{"compound": "cubic indium(III) phosphide", "space_group": "F-43m, no. 216", "system": "at 6 GPa", "method": "PET-OMAD-S (machine-learned potential)", "bulk modulus [GPa]": 92, "measured": "InP (F-43m) at ambient pressure: bulk modulus 71 GPa (from measured elastic constants)"}
{"compound": "6H-SiC", "space_group": "P63mc", "system": "+1.5% uniaxial strain along [0001]", "method": "DFT (PBEsol)", "softest optical mode frequency at q = 0 (negative if unstable) [cm⁻¹]": 138.9, "mean κ_lat (T = 300 K) [W/(m K)]": 333.6, "lattice contribution to the thermal conductivity normal to the c axis at room temperature [W/(m K)]": 378.5, "c-axis κ_lat at room temperature [W/(m K)]": 243.7, "isotropic average of the lattice thermal conductivity tensor at room temperature in the absence of isotopic disorder [W/(m K)]": 375.4, "measured": "SiC (6H, P63mc): thermal conductivity 4.9 W/(cm K), or 490 W/(m K) (293 K, doping 1e17 cm-3); unstrained SiC (6H, P63mc): thermal conductivity 4.9 W/(cm K) (in the basal plane, 298 K), thermal conductivity 273 W/(m K) (single crystal, along c, 300 K, semi-insulating)"}
{"compound": "W2PdB2", "space_group": "Immm", "method": "DFT (PBEsol)", "softest optical mode frequency at q = 0 (negative if unstable) [cm⁻¹]": 123.5, "EPC constant λ": 0.372, "electronic mean free path ℓ at room temperature [nm]": 6.192}
{"compound": "hexagonal tungsten monocarbide", "system": "-1.2% strain applied along the [0001] axis", "method": "r2SCAN meta-GGA", "electrical resistivity at 300 K [micro-ohm cm]": 12.1, "measured": "unstrained WC (P-6m2): resistivity 20 μΩ cm (298 K)"}
{"compound": "ordered In0.5Al0.5P", "space_group": "R-3m, no. 166", "method": "DFT (PBEsol)", "E_form [eV atom⁻¹]": -0.19}
{"compound": "Hf2Li", "space_group": "I4/mmm", "method": "PET-OMat-S (machine-learned potential)", "E_form [eV atom⁻¹]": 0.14}
{"compound": "AlTiN2", "space_group": "P-4m2, no. 115", "method": "DFT-LDA", "N(E) within ~0.2 eV of E_F [states/eV per atom]": 0.566, "⟨v_F⟩ [10⁵ m/s]": 3.044}
{"compound": "niobium(IV) carbide", "space_group": "Fm-3m, no. 225", "system": "in the VC lattice", "method": "DFT-LDA", "remark": "without LO-TO splitting", "highest-frequency Γ mode without LO–TO splitting [cm⁻¹]": 808}